Simulation summary

Calculations on HZO (#115) (biaxially strained by -1% in the (001) plane) with HSE06@PBE yield a theoretical smallest direct gap of 6.478 eV.
Calculations on GaHg2AgS4 (#31) with B3LYP yield a theoretical smallest direct gap of 1.578 eV.
Calculations on rubidium hexafluorostannate (#147) (shear strain of +3.6% between the [0001] and [1-100] directions) with HSE06@PBE yield a theoretical smallest direct gap of 7.492 eV.
With PBEsol0, we obtain for HfPb3F10 (#47) a theoretical smallest direct gap of 5.394 eV.
With HSE06@PBE, we obtain for K2TaSbO6 (P4/mmm) (at 10 GPa) a theoretical smallest direct gap of 3.486 eV.
With HSE06@PBE, we obtain for Zn3Cd3S4Se2 (#156) a theoretical smallest direct gap of 1.530 eV.
With PBE0@PBE, we obtain for aluminium tantalate (#109) a theoretical smallest direct gap of 5.277 eV.
Measurements on HfO2 (phase not stated) at ambient pressure find a smallest direct gap of 5.9 eV. With GW (G0W0 from LDA), we obtain for c-hafnium dioxide (at a pressure of 4 GPa) a theoretical smallest direct gap of 5.585 eV.
With DFT-LDA, we obtain for Sn2Ge2SeS2Te (#6) a theoretical smallest direct gap of 0.514 eV.
In experiments on Zn3MgO4 (alloy, P63mc), the band gap is 3.83 eV (film, optical absorption). With PBE0@PBE, we obtain for Zn3MgO4 (#38) a theoretical smallest direct gap of 3.858 eV.
Calculations on CdZrO3 (R3c) (-3% uniaxial strain along [1-100]) with optB88-vdW yield a theoretical smallest direct gap of 2.718 eV.
With rev-vdW-DF2, we obtain for NaMgVO4 (Cmcm) a theoretical smallest direct gap of 3.625 eV.
Calculations on GaAlAs2 (Cm) with r²SCAN+D3(BJ) yield a theoretical smallest direct gap of 1.431 eV.
With GW (G0W0 from PBE), we obtain for GaAlAsSb (R3m) (+1.5% shear strain between [1-100] and [11-20]) (remark: doubtful: the step to a band edge, which was taken from another method's bands, may not hold here) a theoretical smallest direct gap of 1.107 eV.
Calculations on CdLiF3 (#221) with GW (G0W0 from LDA) yield a theoretical smallest direct gap of 4.280 eV.
As measured, MoTe2 (P63/mmc) has a smallest direct gap of 1.06 eV (roughly, as the A exciton's energy, at an unstated temperature, by spectroscopic ellipsometry, on exfoliated multilayer flakes). With HSEsol, we obtain for 2H-molybdenum ditelluride (#194) (at a pressure of 1 GPa) a theoretical smallest direct gap of 1.499 eV.
Calculations on Ge2SiN4 (#9) with HSE06@PBE yield a theoretical smallest direct gap of 3.801 eV.
With GGA-PBEsol, we obtain for MgSrOS (#160) a theoretical smallest direct gap of 2.147 eV.
With r²SCAN, we obtain for Zr2Br3Cl5 (#1) a theoretical smallest direct gap of 3.477 eV.
Calculations on Sn5Pb5S6Te4 (#8) (+2.4% equibiaxial strain in (100), other strain components zero) with GGA-PBEsol (remark: doubtful: the gap is so narrow that the bands may be crossed or inverted) yield a theoretical smallest direct gap of 0.114 eV.
Experimentally, AlGa3N4 (alloy, P63mc) has a band gap of 3.95 eV (film, 106 nm, 300 K, spectroscopic ellipsometry). With revTPSS, we obtain for AlGa3N4 (#6) a theoretical smallest direct gap of 2.092 eV.
Calculations on Ag2Si2O5 (P2) with HSE06@PBE yield a theoretical smallest direct gap of 3.179 eV.
With r²SCAN, we obtain for BaCaTi2O6 (P4/mmm) (-2.4% biaxial strain in the (110) plane) a theoretical smallest direct gap of 2.369 eV.
Experimentally, Mn2SeTe (alloy, P63mc) has a band gap of 2.7 eV (film, UV-visible optical transmission). With r²SCAN, we obtain for Mn2SeTe (#187) a theoretical smallest direct gap of 1.188 eV.